Computed values

[r²SCAN+rVV10] Zr(0001) on MgF2(101) (rutile structure): spacing = 2.34 Å
[r²SCAN+rVV10] SiO2(101) [P41212] covered by cubic Al(111): shortest distance across = 1.96 Å, interface dipole = -2.40 eV
[r²SCAN+rVV10] cubic NdHg(110) covered by cubic TiN(100), fit 2: work of separation = 1.64 J/m², shortest distance across = 2.55 Å, contact potential = -0.576 eV
[r²SCAN+rVV10 with HSE06 band edges] Pm-3m RuAl(110) on R-3m B6P(10-11), fit 2 (remark: this method failed a lab check: a barrier's change between two metals on one substrate): electron barrier = 1.50 eV, hole barrier = 1.70 eV
[r²SCAN+rVV10] cubic CaSe(100) covered by hexagonal Tm(0001) (remark: this method failed a lab check: work of separation): work of separation = 1.03 J/m²
[r²SCAN+rVV10] cubic ZnTe(111)B covered by hexagonal MoS2(0001): work of separation = 0.153 J/m², shortest distance across = 2.43 Å, interface dipole = -0.898 eV
[r²SCAN+rVV10 with HSE06 band edges] cubic CsCl(110) with a hexagonal Ti(10-11) overlayer (remark: this method failed a lab check: a barrier's change between two metals on one substrate): electron barrier = 1.21 eV, hole barrier = 5.38 eV
[r2SCAN] LaMg2Si2 [P4/mmm]: energy of formation = -0.5 eV per atom
[r²SCAN+rVV10] Pm-3m ScF3(100) on Fd-3m ZnGa2O4(100): shortest distance across = 1.84 Å, interface dipole = 0.575 eV
[r²SCAN+rVV10 with HSE06 band edges] TiNBr on HfSeS: electron barrier from the lower sheet into the upper = -0.620 eV
[r²SCAN+rVV10] rhombohedral TlBiS2(0001) covered by rhombohedral GeSb2Te4(0001): work of separation = 0.255 J/m², shortest distance across = 3.62 Å, interface dipole = 0.0391 eV
[r²SCAN+rVV10] P63/mmc Ti(0001) on P-6m2 TaN(11-20): work of separation = 5.15 J/m², shortest distance across = 2.23 Å, contact potential = 0.0216 eV
[r²SCAN+rVV10] TaCrBe [Imma], partner: Zn(0001): work of adhesion to Zn(0001) by r2SCAN+rVV10 = 3.77 J/m²
[r²SCAN+rVV10 with HSE06 band edges] cubic CdTe(111)A/hexagonal MoTe2(0001) heterostructure, fit 2: valence offset (film less substrate) = 0.297 eV, conduction offset (film less substrate) = 0.380 eV [experiment: the interface of MoTe2 with CdTe: valence band offset = 0.03 eV (MoTe2's edge is the higher, CdTe(111) film on MoTe2(0001), photoemission)]
[r2SCAN] BaLaFe2O5 [P4/mmm]: density = 6.44 g/cm³, energy above competing phases = 19 meV/atom, cohesive energy = 5.82 eV/atom
[r²SCAN+rVV10 with HSE06 band edges] tetragonal SnO2(100)/rhombohedral Ba3As2O8(01-12) heterostructure: valence offset (film less substrate) = 0.0409 eV, conduction offset (film less substrate) = -3.38 eV
[r²SCAN+rVV10 with HSE06 band edges] tetragonal MgF2(101)/orthorhombic PtF4(010) heterostructure: valence offset (film less substrate) = -2.52 eV, conduction offset (film less substrate) = 3.81 eV
[r²SCAN+rVV10 with HSE06 band edges] orthorhombic GeSe(100) with a hexagonal Ti3AlC2(0001) overlayer (remark: this method failed a lab check: a barrier's change between two metals on one substrate): electron barrier = 0.0454 eV, hole barrier = 1.29 eV
[r²SCAN+rVV10] Fm-3m SrS(100) on P42/mnm TiO2(100): work of separation = 0.342 J/m², shortest distance across = 2.63 Å, interface dipole = -0.551 eV
[r²SCAN+rVV10 with HSE06 band edges] monolayer ZnPS3 stacked on monolayer ZrS2: electron barrier from the lower sheet into the upper = 1.69 eV
[r²SCAN+rVV10] Fm-3m RbBr(100) on R-3c IrF3(10-11): work of separation = 0.627 J/m², shortest distance across = 2.44 Å, interface dipole = -4.10 eV
[r2SCAN] Ta2Co [I4/mcm]: volume = 15 Å³ per atom [experiment: volume = 15.49 Å³/atom (diffraction)]
[r²SCAN+rVV10 with HSE06 band edges] P6/mmm TaB2(10-11) on Fm-3m CdF2(110) (remark: this method failed a lab check: a barrier's change between two metals on one substrate): electron barrier = 0.602 eV, hole barrier = 4.62 eV
[r²SCAN+rVV10] hexagonal BN(0001) covered by cubic LaMg3(111): shortest distance across = 2.95 Å, interface dipole = 0.493 eV
[r²SCAN+rVV10] rhombohedral YOF(01-12) covered by tetragonal SrZnF4(112): work of separation = 1.50 J/m², shortest distance across = 1.93 Å, interface dipole = 0.421 eV
[r²SCAN+rVV10] cubic SiGe(110) covered by cubic Al(110), fit 2: shortest distance across = 2.49 Å, interface dipole = -0.862 eV
[r²SCAN+rVV10 with HSE06 band edges] rhombohedral CuAlO2(11-20) with a hexagonal Hf(10-11) overlayer (remark: this method failed a lab check: a barrier's change between two metals on one substrate): electron barrier = 1.49 eV, hole barrier = 2.01 eV
[r²SCAN+rVV10] monoclinic Ba3As14(010) covered by cubic HfO2(110): work of separation = 0.606 J/m², shortest distance across = 2.54 Å, interface dipole = -1.48 eV
[r2SCAN] Sc3ZrO [P4/mmm]: net moment = 0.0 μB per atom
[r²SCAN+rVV10 with HSE06 band edges] P3221 SiO2(10-10) on P63mc AlN(11-20): valence offset (film less substrate) = -2.37 eV, conduction offset (film less substrate) = -0.146 eV
[r²SCAN+rVV10 with HSE06 band edges] cubic CdF2(110) with a cubic Nb(110) overlayer, fit 2 (remark: this method failed a lab check: a barrier's change between two metals on one substrate): electron barrier = -0.00131 eV, hole barrier = 5.23 eV
[r2SCAN] Ti6ZnAl [Fm-3m]: energy of formation = -0.2 eV per atom